Q: What does PBE give for TiIrO₄ in P2₁/c, #14?
A: The average volume per atom is 10 A^3/atom.

In experiments on MgTiO3 (R-3), the volume is 10.25 Å³/atom (diffraction).
Task: estimate the PBEsol result for ilmenite-type magnesium titanium trioxide.
Answer: average volume per atom 10 A^3/atom

Q: What does SevenNet-0 (machine-learned potential) give for MgZn3O4 in Cm?
A: The average volume per atom is 12 A^3/atom.

Task: estimate the PBE result for TiVO₄ in Cmmm, #65.
Answer: average volume per atom 10 A^3/atom